First-principles data

r2SCAN+rVV10 predicts that Hg4BeTe5 (mercury beryllium telluride) (space group I-4) has a density of 7.60 g/cm³, an energy above competing phases of 10 meV/atom and a cohesive energy of 2.15 eV/atom.

r2SCAN gives TiCrC2 (titanium chromium carbide) (space group R-3m) (remark: the magnetic order is undecided) a magnetic moment of 0.45 μB/atom.

r2SCAN+rVV10, against HSE06's band edges gives a Cu-on-Cd substitution in CdBeTe2 (cadmium beryllium telluride) (space group Pna21) a defect's acceptor level, above the valence-band top of 0.54 eV and a defect's deepest level, from the nearer band edge of 0.54 eV.

HSE06 predicts that LaCdPO (space group R-3m) has a magnetic moment of 0.00 μB/atom.

r2SCAN with the RPA's correction gives a neutral vacant O site in SrCa3O4 (strontium calcium oxide) (space group Pm-3m) an energy of a vacancy of the most electronegative element with the RPA's correction of 7.14 eV.

r2SCAN gives Ho2Rh3In (space group R-3m) (remark: 4f moments left out) a magnetic moment of 0.00 μB/atom.

r2SCAN gives the (11-21) facet of CaRh6As4 (calcium rhodium arsenide) (space group P-6m2) a surface energy of 1.37 J/m2.

r2SCAN, from the Fermi surface gives Ti5Si4 (titanium silicide) (space group Pnma) a mean plasma frequency of 1.91 eV.

HSE06 gives CoCd3In8Sn4As16 (space group I-4m2) a calculated band gap of 0.59 eV.

r2SCAN+rVV10 predicts that the (0001) surface of SrGa2O4 (space group P6322) (remark: from the mean of two faces 0.3 eV apart; a learned potential puts a cut that couldn't be used 0.24 J/m² lower; the crystal distorts in a learned potential) has a semilocal electron affinity of 3.17 eV and a semilocal ionisation energy of 6.37 eV.

G₀W₀@HSE06 gives InSe (indium selenide) (space group I4/mmm) (start: HSE06) a least direct gap by G0W0 from HSE06 of 1.48 eV and an excess of the least direct gap over the band gap by G0W0 from HSE06 of 1.24 eV. As measured, InSe (rhombohedral, R3m) has a smallest direct gap of 1.35 eV.

r2SCAN+rVV10 predicts that CdGa4Bi4S (cadmium gallium bismuth sulfide) (space group R3m) has a formation energy of -0.14 eV/atom.

r2SCAN+rVV10 predicts that the (211) facet of CsCl-type ThBi has a work function of 3.70 eV.

r2SCAN predicts that La6WO12 (lanthanum tungsten oxide) (space group R-3) has a bulk modulus of 132 GPa.

r2SCAN predicts that Hg4SeS3 (space group C2) has a volume of 26.1 Å³/atom.

r2SCAN predicts that DyCoGa intermetallic (space group Pnma) has a root-mean-square Fermi velocity of 2.51 10⁵ m/s, a plasma frequency along a of 1.89 eV, a plasma frequency along b of 2.78 eV and a plasma frequency along c of 2.31 eV.

r2SCAN+rVV10 predicts that CIF3 (space group Cmce) has a volume of 19.6 Å³/atom.

r2SCAN+rVV10 predicts that Hf2CN (space group R-3m) has a bulk modulus of 268 GPa.

the study of a defect (r2SCAN+rVV10, against HSE06's band edges) gives a Na interstitial in Ag2HgSiSe3S (space group Cm) a defect's formation energy in mid-gap, under the growth that favours it of 0.73 eV and an interstitial's formation energy in mid-gap, from its element of -1.38 eV.

r2SCAN+rVV10 gives BiGaTeO6 (space group P-31c) a bulk modulus of 155 GPa.

r2SCAN+rVV10 predicts that MgHg3Te4 (magnesium mercury telluride) (space group P-43m) has a magnetic moment of 0.00 μB/atom.

r2SCAN+rVV10 gives Ag8Hg7WSb8Se16 (space group P1) a magnetic moment of 0.00 μB/atom.

PBEsol predicts that HfCoGe2 (space group Pbam) has a shear modulus of 89 GPa and a Young's modulus of 226 GPa.

DD-r2SCANH with spin-orbit coupling predicts that Sr2PoTe (space group P4/nmm) has an excess of the least direct gap over the band gap by DD-r2SCANH of 0.00 eV.

r2SCAN predicts that khatyrkite (CuAl2) has a bulk modulus of 115 GPa. Experiment gives CuAl2 (I4/mcm) a bulk modulus of 113.4 GPa (4.2 K, ultrasonic pulse-echo).

r2SCAN+rVV10 predicts that In4GeAs2Te (space group I-42m) has a magnetic moment of 0.00 μB/atom.

r2SCAN+U gives O1-NiO2 (space group P-3m1) (no spin) a volume of 10.3 Å³/atom.

r2SCAN gives Dy2TlN (dysprosium thallium nitride) (space group P63/mmc) a volume of 21.1 Å³/atom.

r2SCAN gives the (001) facet of Co8RuGe8Te7 (space group P1) a surface energy of 0.59 J/m2.

HSE06 predicts that CuAlOTe (space group P4/nmm) has a formation energy of -1.04 eV/atom.

r2SCAN+rVV10 gives RbInH2 (space group Cmcm) a formation energy of -0.24 eV/atom.

r2SCAN+rVV10 predicts that Y3AsTe2 (space group I4/mmm) has a density of 6.00 g/cm³, an energy above competing phases of 41 meV/atom, a cohesive energy of 5.19 eV/atom and a states at Fermi level of 0.33 per eV per atom.